With OFR2, we obtain for GaAlSSe2 in Cc (-3% biaxial strain in the (001) plane) a computed minimum direct energy gap of 2.349 eV. With LDA (VWN), we obtain for Mg2Si in Fm-3m (+2.4% uniaxial strain along [001]) (remark: doubtful: the gap is so narrow that the bands may be crossed or inverted) a computed minimum direct energy gap of 1.626 eV. Experiment gives unstrained Mg2Si (Fm-3m) a smallest direct gap of 2.17 eV (roughly, at 77 K, by reflectivity). Calculations on GaB2Sb3 in P3m1 with TASK yield a computed minimum direct energy gap of 0.212 eV. Calculations on Cs3Rb2AgSb2 in R-3m with hybrid DFT (HSE06) yield a computed minimum direct energy gap of 1.812 eV. Calculations on Pb4SnS3Se2 in Imm2 with evGW@r²SCAN yield a computed minimum direct energy gap of 0.295 eV. With mTASK, we obtain for beta-lutetium disilicate (+1.5% biaxial strain parallel to (100)) a computed minimum direct energy gap of 8.005 eV. Experiment gives unstrained Lu2Si2O7 (C2/m) an optical gap of 7.15 eV (10 K, exciton peak in synchrotron VUV luminescence excitation). With M11, we obtain for ZnTiO3 (zinc metatitanate) in Pnma (lattice parameters set to ZnZrO3 values) (remark: doubtful: a control may not isolate what it is meant to, or may not be quite as described) a computed minimum direct energy gap of 9.113 eV. Experimentally, unstrained ZnTiO3 (R-3) has a band gap of 3.1 eV. Calculations on Li2CuAsS4 in I-42m with hybrid DFT (HSE06) yield a computed minimum direct energy gap of 2.397 eV. With hybrid DFT (HSE06), we obtain for ScAlO3 (scandium orthoaluminate) in Pmc21 (lattice parameters set to YAlO3 values) a computed minimum direct energy gap of 5.272 eV. With DFT (PBEsol), we obtain for Mg2Sb3As in C2 a computed minimum direct energy gap of 0.738 eV. With GLLB-SC, we obtain for wurtzite ZnS in P63mc (+2.25% shear strain between [0001] and [11-20]) a computed minimum direct energy gap of 3.695 eV. When unstrained ZnS (2H, P63mc) is measured, the band gap is 3.91 eV (2 K, gap at Gamma). Calculations on Na2SrS2 in P-3m1 (on the lattice of Na2BaS2) with WC yield a computed minimum direct energy gap of 2.522 eV. With HSE12s, we obtain for Mg3BiI3 in Pm a computed minimum direct energy gap of 1.639 eV and a directionally averaged hole effective mass (harmonic mean) of 0.343 m0. Calculations on PtSnSe in Pca21 with mBJ yield a computed minimum direct energy gap of 0.688 eV. With DFT (r2SCAN), we obtain for zinc blende ZnSe in F-43m (ε_[111] = -3%, uniaxial) a computed minimum direct energy gap of 1.776 eV. When unstrained ZnSe (cubic, F-43m) is measured, the band gap is 2.8 eV. Calculations on Li2NaInCl6 in R3 (-2.4% biaxial strain in the (10-10) plane, other dimensions held) with hybrid DFT (HSE06) yield a computed minimum direct energy gap of 5.228 eV, a strain energy Es of 5.057 meV per atom and a direction-averaged in-plane stress σip (positive for tension) of -1.606 GPa. Calculations on ScAlCO in P63mc with GW (G0W0@HSE06) yield a computed minimum direct energy gap of 3.967 eV. Calculations on BeInAlTeSe3 in P1 with TASK yield a computed minimum direct energy gap of 2.347 eV. With hybrid DFT (HSE06), we obtain for Zn5S2Se3 in Imm2 (+1.2% uniaxial strain along [010]) a computed minimum direct energy gap of 2.644 eV. Experimentally, ZnS0.4Se0.6 (alloy, F-43m) has a band gap of 2.83 eV (film, optical transmittance). With LAK, we obtain for Sr2CdSb2 in Cmc21 (-0.5% uniaxial strain along [001]) a computed minimum direct energy gap of 1.231 eV. Calculations on Zn3PCl3 in Pm with r²SCAN+SOC yield a computed minimum direct energy gap of 2.136 eV. With HSEsol, we obtain for Ga7P5Sb2 in R3m a computed minimum direct energy gap of 0.452 eV. Calculations on Ba2InO3Cl in P4/nmm with hybrid DFT (HSE06) yield a computed minimum direct energy gap of 4.100 eV. With HSE12, we obtain for Ag2CdGeS4 in I-4 a computed minimum direct energy gap of 2.289 eV. As measured, Ag2CdGeS4 (Pna21) has a band gap of 2.32 eV (UV/vis/NIR diffuse reflectance). Calculations on La4Se3SCl4 in Pm with DFT (LDA) yield a computed minimum direct energy gap of 1.207 eV. With DFT (r2SCAN), we obtain for CaAg2Se2 in I4/mmm (lattice parameters set to SrAg2Se2 values) a computed minimum direct energy gap of 0.803 eV. Calculations on ZnHfN2 in P3m1 with evGW0@r²SCAN yield a computed minimum direct energy gap of 3.655 eV. With HISS, we obtain for Ga5As2Sb3 in R3m (remark: doubtful) a computed minimum direct energy gap of 0.330 eV. With DD-PBE0, we obtain for ScAlN2 in P3m1 (-2.25% [11-20] uniaxial strain, lateral dimensions fixed) a computed minimum direct energy gap of 4.461 eV. With optPBE-vdW, we obtain for tetragonal yttrium orthoniobate a computed minimum direct energy gap of 3.968 eV. When YNbO4 (C2/c) is measured, the band gap is 4.1 eV. Calculations on YAl3N4 in R3m with PBE0-1/3 yield a computed minimum direct energy gap of 5.313 eV. With hybrid DFT (HSE06), we obtain for CsRbTe2 in Pmc21 (-2% biaxial strain parallel to (001)) a computed minimum direct energy gap of 1.744 eV.